| Formula | Symmetry | System | Method | Remark | Result | measured |
|---|---|---|---|---|---|---|
| FePtNi$_{2}$ | #123 | - | HSE06 | - | density of states within about 0.2 eV of the Fermi energy 0.256 states/eV per atom; spin polarisation in the vicinity of the Fermi level -42.13 %; Voigt–Reuss–Hill shear modulus 66.85 GPa; Hill Young's modulus E$_{H}$ 172.0 GPa; c$_{11}$ 295.0 GPa; c$_{12}$ 174.3 GPa | - |
| CaMo$_{2}$O$_{5}$ | #11 | +3% biaxial strain in the (100) plane | PET-MAD-S 1.6 (machine-learned potential) | without LO-TO splitting | top zone-centre optical mode 804 cm-1 | - |
| Ti2HgBr4 | C2/m | - | r²SCAN | - | average bond length from Br to its 3 closest atoms 2.653 Å | - |
| CoCu$_{2}$SiSe$_{4}$ | #121 | - | HSE06 | not the ground state | maximum site-projected spin moment 2.598 μ_B | - |
| TaNiSi | P-62m | - | PBEsol | - | softest optical mode frequency at q = 0 (negative if unstable) 108.2 cm-1; phonon-limited basal-plane resistivity at 300 K 196.2 uOhm cm; phonon-limited electrical resistivity ρ$_{c}$ at 300 K 69.42 uOhm cm; λ$_{ep}$ 0.638; electron mean free path λ (300 K) 2.024 nm | - |
| 1T-hafnium diselenide | - | +1.5% biaxial strain in the (0001) plane | HSE06+D3(BJ) | - | calculated minimum vertical band gap 2.153 eV | unstrained HfSe2 (1T, P-3m1): smallest direct gap = 2.02 eV (reflectivity) |
| ordered Ga$_{0.75}$Al$_{0.25}$P$_{0.5}$Sb$_{0.5}$ | #35 | +4.5% uniaxial strain along [001] | QSGW | - | calculated band gap E$_{g}$ 1.06 eV | - |
| Ca$_{4}$Te$_{3}$O | #221 | - | LAK | doubtful: it includes the strain energy of another functional's geometry | formation energy -1.68 eV atom⁻¹ | - |
| Hg2OS | Cm | - | r²SCAN+D3(BJ)-ATM | - | mean atomic volume 20.3 Å^3/atom | - |
| VNi | #11 | -1.6% uniaxial strain along [010] | r²SCAN | - | softest optical mode frequency at q = 0 (negative if unstable) 137.4 cm-1 | - |
| CSi$_{5}$ | #12 | - | MACE-MPA-0 (machine-learned potential) | doubtful: it relaxed to a cell whose proportions differ from the given one's by over 8% | softest optical mode frequency at q = 0 (negative if unstable) 124.2 cm-1 | - |
| SrGeSb$_{2}$O$_{8}$ | #12 | - | HSE06 | - | Debye temperature (elastic) 356.5 K | - |